Calculated properties

When CoNiCu$_2$ in P4mm is calculated with DFT (PBEsol) (remark: doubtful: it includes the strain energy of another functional's geometry), the formation enthalpy is 0.06 eV/atom.
When MgZn2O3 in Cmc21 (-1% uniaxial strain along [010]) is calculated with DFT (PBEsol), the lattice parameter a is 3.275 angstrom, the lattice parameter b is 16.66 angstrom, the c lattice constant is 5.200 angstrom, the density is 4.753 g/cm^3, the nearest-neighbor distance averaged over all atoms is 1.967 angstrom and the shortest Zn–neighbor distance in the first coordination shell is 1.966 angstrom.
When Na$_6$ZnSn$_2$ in C2/m is calculated with r2SCAN meta-GGA, the average volume per atom is 27.8 A^3/atom. In experiments on it, the volume is 28.26 Å³/atom (293 K, diffraction).
When dimagnesium stannide in Fm-3m (with the lattice vectors of Mg$_2$Ge) is calculated with SevenNet-0 (machine-learned potential), the longitudinal wave velocity of the polycrystalline aggregate is 4.904 km s⁻¹, the polycrystalline shear wave velocity is 2.006 km s⁻¹ and the Debye temperature Θ$_D$ from the average sound velocity is 241.1 K.
When Y2Si3N4O3 in P-421m is calculated with MACE-MPA-0 (machine-learned potential), the average volume per atom is 12.0 A^3/atom.
When ordered Ga$_{0.375}$Al$_{0.625}$As in P3m1 (+1.2% isotropic strain within the (11-20) plane) is calculated with DFT (PBE), the harmonic mean of the directional hole effective masses is 0.152 m0, the energy relative to the unstrained structure is 2.916 meV per atom and the average of the two in-plane principal stresses (tension taken as positive) is 1.639 GPa.
We ran DFT (PBE) on KPS$_3$ in C2/m and found that its calculated band gap E$_g$ is 1.83 eV.
When NaScTi$_2$O$_6$ in P4/mmm is calculated with SevenNet-l3i5 (machine-learned potential), the formation enthalpy is -2.77 eV/atom.
We ran r2SCAN meta-GGA on HgGa$_2$ in I4/mcm (with the lattice vectors of AuGa$_2$) and found that its electronic DOS in a window of about ±0.2 eV centered on the Fermi energy is 0.351 states/eV per atom.
We ran MACE-MPA-0 (machine-learned potential) on MgAl in P4/mmm and found that its total-energy difference E − E(ordered R-3m) is -27.16 meV per atom.
We ran DFT (PBE) on Cd$_3$Tl in R-3m and found that its density is 8.973 g/cm^3 and its average Tl-site bond length (12 nearest neighbors) is 3.345 angstrom.
When AgAsS$_2$ in R-3m is calculated with DFT (PBE), the formation enthalpy is -0.03 eV/atom.